Calculated properties

Formula	Space group	Theory	Result	experiment
calcium ferrate(IV) (CaFeO3)	P2_1/c	DFT-HSE06	calculated minimum vertical gap between the valence and conduction bands 1.55 eV; volumetric mass density 4.51 g/cm^3	-
Pb2SI2	R-3m	r2SCAN+rVV10	calculated minimum vertical gap between the valence and conduction bands 1.68 eV	-
sodium tetrachloroiodate (NaICl4)	P4/mcc	DFT-HSE06	calculated minimum vertical gap between the valence and conduction bands 2.74 eV	-
AuAlGeS4	I-4	DFT-HSE06	calculated minimum vertical gap between the valence and conduction bands 2.78 eV; calculated band gap in the presence of spin-orbit coupling 2.47 eV	-
NbReO6	R3	DFT-HSE06	calculated minimum vertical gap between the valence and conduction bands 3.07 eV	-
SrS4O13	P1	DFT-HSE06	calculated minimum vertical gap between the valence and conduction bands 7.39 eV	-
CsCo2NbS6	C2	DFT-HSE06	calculated minimum vertical gap between the valence and conduction bands 1.64 eV	-
PdAu2O4	I4_1/a	DFT-HSE06	calculated minimum vertical gap between the valence and conduction bands 1.16 eV	-
LiAlC	P6_3mc	DFT-HSE06	calculated minimum vertical gap between the valence and conduction bands 3.90 eV	-
LiTl2LaCl6	Fm-3m	DFT-HSE06	calculated minimum vertical gap between the valence and conduction bands 5.15 eV	-
Li2VO(P2O7)	P21/c	r2SCAN+U	calculated minimum vertical gap between the valence and conduction bands 2.57 eV	-
ZnThTeO6	P-31c	DFT-HSE06	calculated minimum vertical gap between the valence and conduction bands 5.18 eV; volumetric mass density 7.33 g/cm^3; formation energy ΔE_cp relative to the most competing phases -9 meV per atom	-
wolframite-type MgMoO4	P2/c	DFT-HSE06	calculated minimum vertical gap between the valence and conduction bands 3.95 eV	MgMoO4 (C2/m): optical gap 4.97 eV (the energy at which the edge's Urbach tails converge, from 100 to 500 K, by optical absorption, on a single crystal)
GaCl	Cmcm	DFT-HSE06	calculated minimum vertical gap between the valence and conduction bands 2.27 eV	-
HgZn3O4	C2/c	DFT-HSE06	calculated minimum vertical gap between the valence and conduction bands 2.32 eV	-
ZnBe2I4Cl2	Ibam	r2SCAN+rVV10	calculated minimum vertical gap between the valence and conduction bands 3.82 eV	-
LiSrAs	Pnma	HSE06+D3	calculated minimum vertical gap between the valence and conduction bands 1.58 eV; volumetric mass density 4.38 g/cm^3; formation energy ΔE_cp relative to the most competing phases -87 meV per atom	-
LiNi2VO4	Cmmm	r2SCAN+U	calculated minimum vertical gap between the valence and conduction bands 1.41 eV	-
ZnInPS	Pmn21	DFT-HSE06	calculated minimum vertical gap between the valence and conduction bands 1.82 eV; volumetric mass density 4.41 g/cm^3; formation energy ΔE_cp relative to the most competing phases 45 meV per atom	-
BaPdHfS3	Ama2	DFT-r2SCAN	calculated minimum vertical gap between the valence and conduction bands 1.27 eV	-
TlTaBr5Cl3	P1	DFT-HSE06	calculated minimum vertical gap between the valence and conduction bands 2.85 eV; calculated band gap in the presence of spin-orbit coupling 2.71 eV	-
Y2(CN2)3	C2/m	DFT-HSE06	calculated minimum vertical gap between the valence and conduction bands 3.79 eV	-
AlSCl	P2_1/c	DFT-HSE06	calculated minimum vertical gap between the valence and conduction bands 5.81 eV	-
BaLaO(BO3)	P-6m2	DFT-HSE06	calculated minimum vertical gap between the valence and conduction bands 4.53 eV	-